Computed values

Q: What does DFT-PBEsol give for PtNiGeSi (space group P21) (-2.25% uniaxial strain along [100])?
A: The calculated band gap E$_g$ is 0.0 eV.

Q: What does DFT (LDA) give for Cd$_4$TeS$_3$ (space group P$\bar{4}$3m)?
A: The calculated band gap E$_g$ is 0.5 eV.

Q: What does DFT-PBEsol give for ZrZn$_3$ (space group Fm$\bar{3}$m) (remark: doubtful: it includes the strain energy of another functional's geometry)?
A: The enthalpy of formation is -0.2 eV per atom.

Q: What does optB88-vdW give for t-Se ((0001) plane strained biaxially by -3.6%, remaining dimensions unchanged)?
A: The calculated band gap E$_g$ is 0.3 eV.
When unstrained Se (P3121) is measured, the band gap is 1.8 eV (0 K).

Task: estimate the DFT-PBE result for rock-salt CsBr (space group Fm-3m) (remark: doubtful).
Answer: harmonic average of the effective mass of holes over crystal directions 1.645 m0

Q: What does DFT-PBE give for YCoGa$_5$ (space group P4/mmm) (6 GPa)?
A: The dilatation ΔV/V is -5.895 %.

Task: estimate the DFT (r2SCAN) result for KScSn$_2$O$_6$ (space group P4/mmm).
Answer: enthalpy of formation -2.1 eV per atom

Task: estimate the DFT-PBE result for La$_2$AlRuO$_6$ (space group R$\bar{3}$).
Answer: net magnetic moment μ 0.1 μB/atom

Q: What does DFT-PBEsol give for Li2TaNbO6 (space group R3) (+2.25% biaxial strain in the (10-10) plane, other dimensions held) (remark: doubtful)?
A: The conduction-band effective mass is 2.42 m0.

Task: estimate the DFT-PBEsol result for Al$_3$PAs$_2$ (space group P6$_3$mc).
Answer: theoretical density 3.282 g/cm^3, average nearest-neighbor distance ⟨d$_{NN}$⟩ 2.414 Å, a-axis lattice constant 3.958 Å, length of lattice vector c 19.52 Å and average distance from the Al site to its 4 nearest neighbors 2.430 Å

Task: estimate the MACE-MPA-0 (machine-learned potential) result for stishovite (SiO$_2$) (space group P4$_2$/mnm).
Answer: relative energy E$_{rel}$ (reference: P213 structure) 202.5 meV atom⁻¹

Q: What does revPBE give for Sr$_2$MoO$_4$ (space group I4/mmm) (6 GPa)?
A: The average DOS within approximately ±0.2 eV of the Fermi level is 0.333 states/eV per atom.

Task: estimate the GW (G0W0@PBE) result for YSc$_2$GaN$_4$ (space group P4/mmm).
Answer: calculated band gap E$_g$ 1.0 eV

Task: estimate the DFT-PBEsol result for TiVSi$_4$ (space group Amm2).
Answer: theoretical density 4.391 g/cm^3, average nearest-neighbor distance ⟨d$_{NN}$⟩ 2.468 Å, a-axis lattice constant 3.550 Å, b 3.456 Å, length of lattice vector c 13.02 Å and average distance from the V site to its 10 nearest neighbors 2.584 Å

Task: estimate the GFN1-xTB (tight binding) result for a sheet of WS2 (+2% uniaxial strain in its plane, at right angles to a shortest lattice vector).
Answer: minimum optical phonon frequency ω$_{min}$ at the Γ point (imaginary modes negative) 302.0 1/cm

Q: What does rev-vdW-DF2 give for NbSnS2Se2 (space group P3m1)?
A: The average DOS within approximately ±0.2 eV of the Fermi level is 0.572 states/eV per atom.

Q: What does r²SCAN+rVV10 give for Mo$_6$PtAl (space group Pm$\bar{3}$)?
A: The average DOS within approximately ±0.2 eV of the Fermi level is 0.486 states/eV per atom.

Q: What does DFT-PBE give for ZrNbN$_2$ (space group P4/mmm) ((001) plane strained biaxially by +3.6%) (remark: without LO-TO splitting)?
A: The maximum zone-center phonon frequency (no LO-TO splitting) is 509 1/cm.

Task: estimate the SevenNet-l3i5 (machine-learned potential) result for CrS$_2$ (space group Fd$\bar{3}$m) (initial structure: R$\bar{3}$m) (remark: doubtful: it includes the strain energy of another functional's geometry).
Answer: ΔE vs. 1T structure 2.36 meV atom⁻¹

Q: What does GFN1-xTB (tight binding) give for NbWMo$_2$S$_8$ (space group Imm2) ((010) plane strained biaxially by +3%, remaining dimensions unchanged)?
A: The average DOS within approximately ±0.4 eV of the Fermi level is 0.325 states/eV per atom.

Q: What does DFT-PBEsol give for SnCdGe$_2$P$_4$ (space group Cm)?
A: The average distance from the P site to its 2 nearest neighbors is 2.353 Å.

Q: What does DFT-PBE give for YCr$_4$Ge$_2$ (space group P4$_2$/mnm)?
A: The volume per atom is 15 Å3/atom.

Task: estimate the DFT (r2SCAN) result for Ni$_3$Si (space group Pm$\bar{3}$m) ((001) plane strained biaxially by +2%).
Answer: Fermi-surface average of v$_F$ 1.783 10⁵ m/s, strain energy E$_s$ 7.772 meV atom⁻¹ and average in-plane stress (σ$_{xx}$ + σ$_{yy}$)/2 (tensile > 0) 5.981 GPa

Q: What does Stillinger-Weber (force field) give for Zn2STe (space group P3m1) (-2.25% uniaxial strain along [1-100])?
A: The volume per atom is 24 Å3/atom.

Task: estimate the DFT (LDA) result for InGa$_5$P$_3$As$_3$ (space group P3m1) (3 GPa).
Answer: conduction-band effective mass 0.04 m0

Q: What does MACE-MPA-0 (machine-learned potential) give for TmSb (space group F-43m)?
A: The total energy with respect to the NaCl-type structure is 524.7 meV atom⁻¹.

Q: What does HSE06@PBE give for Ge$_2$SSe (space group Pmc2$_1$)?
A: The calculated band gap E$_g$ is 1.7 eV.
In the lab, Ge2SSe (alloy, Pnma) shows a band gap of 1.38 eV (polarised absorption and photoreflectance).

Task: estimate the rev-vdW-DF2 result for NbMo$_3$Te$_8$ (space group P$\bar{6}$m2).
Answer: enthalpy of formation -0.3 eV per atom

Q: What does DFT-PBE give for CrTaO$_4$ (space group Cmmm) ((001) plane strained biaxially by -2%)?
A: The net magnetic moment μ is 0.5 μB/atom.

Q: What does MACE-MPA-0 (machine-learned potential) give for CsCl-type RuSi (space group Pm-3m) (at 4.5 GPa)?
A: The H − H(P213) is 1.40 meV atom⁻¹.

Task: estimate the DFT (r2SCAN) result for RbCrTa$_2$O$_7$ (space group Pmc2$_1$).
Answer: highest spin moment of any atom 2.940 Bohr magnetons

Task: estimate the GLLB-SC result for MgCd4ZnS6 (space group P3m1) (+2.4% biaxial strain in the (10-10) plane).
Answer: conduction-band effective mass 0.20 m0